| formula | space group | case | functional | theoretical band gap [eV] | experiment |
|---|---|---|---|---|---|
| orthorhombic Co2Pd3 | Cmmm, no. 65 | - | PBEsol+DMFT | 0.00 | - |
| Ti4Si5Ge3 | Cm | on the lattice of Zr4Si5Ge3 | r2SCAN meta-GGA | 0.00 | - |
| monoclinic TiScNa2S4 | P2/m, no. 10 | - | PBEsol+DMFT | 0.00 | - |
| YGaO3 | Pm-3m | on the lattice of LaGaO3 | HSE06 hybrid DFT | 4.16 | - |
| monoclinic C4H3BrN2 | P21/c, no. 14 | P = 2 GPa | HSE06+D3(BJ) | 4.33 | - |
| cubic Zn4Pt4RhIr3Hf4 | P-43m, no. 215 | - | r2SCAN meta-GGA | 0.00 | - |
| tetragonal CuCoTi6 | I4/mmm, no. 139 | - | HSE06 hybrid DFT | 0.00 | - |
| rhombohedral AsSb2S4 | R-3m, no. 166 | - | HSE06 hybrid DFT | 0.00 | - |
| cubic CoRu7 | Fm-3m, no. 225 | (001) plane strained biaxially by -1.6% | DFT (PBEsol) | 0.00 | - |
| NbAg4 | C2/m | on the lattice of VAg4 | r2SCAN-L | 0.00 | - |
| orthorhombic HgCd3S4 | Pmm2, no. 25 | - | evGW0@r2SCAN | 1.61 | - |
| monoclinic ZnBeTe2 | Pm, no. 6 | - | HSE06 hybrid DFT | 2.67 | - |
| rhombohedral ZnHgO2 | R-3m, no. 166 | - | SCAN | 1.14 | - |
| C4H8N10S8 | P-1 | - | HSE06+D3(BJ) | 1.87 | - |
| rhombohedral Al5In2P6As | R3m, no. 160 | - | LAK | 2.00 | - |
| tetragonal Ru3V5 | P4/mmm, no. 123 | (001) in-plane biaxial strain of +2.25%, no out-of-plane cell relaxation | rVV10 | 0.00 | - |
| tetragonal MoW3O12 | I4mm, no. 107 | +2.4% uniaxial deformation along [100] | HSE06 hybrid DFT | 1.41 | - |
| orthorhombic VTiGe2 | Pmm2, no. 25 | - | DFT (PBEsol) | 0.00 | - |
| tetragonal Sn2Cu2Y | P4/nmm, no. 129 | (001) plane strained biaxially by +1% | DFT-LDA | 0.00 | - |
| BiS2 | C2/m | on the lattice of SbS2 | r2SCAN+D3(BJ) | 0.56 | BiS2 (monoclinic high-pressure phase, C2/m): band gap 1.1 eV (powder, UV-Vis-NIR spectroscopy) |
| tetragonal CH4N2Se | P4/nmm, no. 129 | P = 0.5 GPa | SOGGA11 | 4.21 | - |
| monoclinic tungsten sulfide selenide | C2/m, no. 12 | C2/m-type order, 55% pairs of dissimilar atoms | HSE06+D3 | 1.55 | WSeS (P3m1): optical gap 1.9 eV (film, 1 layer, 0 K, photoluminescence) |
| tetragonal Zn2SeO | P-4m2, no. 115 | - | r2SCAN meta-GGA | 0.94 | - |
| HgCl2 | Pnma | - | DFT-LDA | 2.63 | optical gap 4.45 eV (300 K, optical absorption edge) |
| HfTi4N5 | Immm | +0.5% uniaxial strain along [010] | LAK | 0.00 | - |
| tetragonal Ga2S2Te | I41md, no. 109 | (110) in-plane biaxial strain of -3%, no out-of-plane cell relaxation | HSE06 hybrid DFT | 2.94 | - |
| orthorhombic silicon(IV) oxide | P212121, no. 19 | (010) in-plane biaxial strain of +2%, no out-of-plane cell relaxation | BEEF-vdW | 5.55 | unstrained SiO2 (phase not stated): band gap 9.0 eV (300 K) |
| tetragonal Mn3Si4 | I4/mmm, no. 139 | AFM, alternating (100) planes | DFT (PBEsol) | 0.00 | - |
| orthorhombic carbon diselenide | Pnma, no. 62 | - | HSE06+D3 | 3.22 | - |
| trigonal Nb2SSeTe2 | P3m1, no. 156 | P3m1-type order, 0% pairs of dissimilar atoms | r2SCAN meta-GGA | 0.00 | - |
| monoclinic PtPdB | Cm, no. 8 | - | TM | 0.00 | - |
| tetragonal Nb5Te2 | I4/mmm, no. 139 | (001) plane strained biaxially by -2% | rev-vdW-DF2 | 0.00 | - |